Calculated properties

B$_2$NSb (P$\bar{6}$m2, no. 187) was studied in LDA, where its volume per atom equals 14 A^3/atom.
Within PBEsol, ScNbAs$_2$ (P$\bar{6}$m2, no. 187) is found to have a volume per atom of 19 A^3/atom.
Chevrel-phase LiMo$_6$Se$_8$ (R$\bar{3}$, no. 148) was studied in GFN1-xTB (tight binding), where its volume per atom equals 21 A^3/atom.
In the lab, Ni (Fm-3m) shows a volume of 10.94 Å³/atom (diffraction). Within RPBE, Ni (Fm$\bar{3}$m, no. 225) is found to have a volume per atom of 11 A^3/atom.
Measurements on GeS2 (I-42d) find a volume of 22.88 Å³/atom (diffraction). Within PET-MAD-S 1.6 (machine-learned potential), tetragonal GeS2 (I-42d) is found to have a volume per atom of 24 A^3/atom.
Experimentally, unstrained CuCo2S4 (Fd-3m) has a volume of 15.14 Å³/atom (diffraction). Within PET-OMat-S (machine-learned potential), CuCo$_2$S$_4$ (Fd$\bar{3}$m, no. 227) (under biaxial strain of +0.8% in the (001) plane) is found to have a volume per atom of 15 A^3/atom.
Within PBEsol, HfZrSi2O8 (Immm) is found to have a volume per atom of 10 A^3/atom.
As measured, TiC (Fm-3m) has a volume of 10.13 Å³/atom (diffraction). rock-salt TiC was studied in r2SCAN, where its volume per atom equals 10 A^3/atom.
half-Heusler NbCoSb (F$\bar{4}$3m, no. 216) was studied in r2SCAN, where its volume per atom equals 17 A^3/atom.
Within PBE+U, Ni$_4$MnGeO$_8$ (F$\bar{4}$3m, no. 216) is found to have a volume per atom of 10 A^3/atom.
Cd$_2$Hg$_2$ZnTe$_5$ (R3m, no. 160) was studied in SevenNet-0 (machine-learned potential), where its volume per atom equals 35 A^3/atom.
In$_2$BPSb$_2$ (C2/m, no. 12) was studied in PBE, where its volume per atom equals 25 A^3/atom.
Within vdW-DF-cx, WCrS$_2$Se$_2$ (P3m1, no. 156) (under biaxial strain of -3% in the (0001) plane) is found to have a volume per atom of 17 A^3/atom.
Ga3InO6 (Cm) was studied in MACE-MPA-0+D3(BJ) (machine-learned potential), where its volume per atom equals 12 A^3/atom.
Within PBE, Hf$_3$ZrN$_2$ (Immm, no. 71) is found to have a volume per atom of 16 A^3/atom.
Ag$_2$PdH$_4$ (I4/mmm, no. 139) was studied in r2SCAN, where its volume per atom equals 11 A^3/atom.
Within PBE, AlBP$_2$ (Pm, no. 6) (-0.5% [001] uniaxial strain) is found to have a volume per atom of 16 A^3/atom.
YGaAl$_4$N$_6$ (Cm, no. 8) (under biaxial strain of +1% in the (001) plane) was studied in PET-OMat-S (machine-learned potential), where its volume per atom equals 12 A^3/atom.
Y$_2$Sc$_2$Al$_3$N$_7$ (R$\bar{3}$m, no. 166) (under biaxial strain of +1.2% in the (0001) plane) was studied in PET-OMat-S (machine-learned potential), where its volume per atom equals 11 A^3/atom.
Within MACE-MPA-0 (machine-learned potential), PtPd$_2$NiSi$_4$ (Pm, no. 6) (+0.75% [010] uniaxial strain) is found to have a volume per atom of 14 A^3/atom.
CaSrFeBiO$_6$ (F$\bar{4}$3m, no. 216) (pressure: 4 GPa) was studied in PBEsol, where its volume per atom equals 13 A^3/atom.
When unstrained MnSi (P213) is measured, the volume is 11.84 Å³/atom (diffraction). B20 MnSi (P213) (-0.5% biaxial strain in the (001) plane) was studied in PET-OMat-S (machine-learned potential), where its volume per atom equals 11 A^3/atom.
ScGaGe (P6$_3$/mmc, no. 194) was studied in PET-OMAD-S (machine-learned potential), where its volume per atom equals 17 A^3/atom.
Within LDA, ZrSi$_2$O$_6$ (C2, no. 5) is found to have a volume per atom of 13 A^3/atom.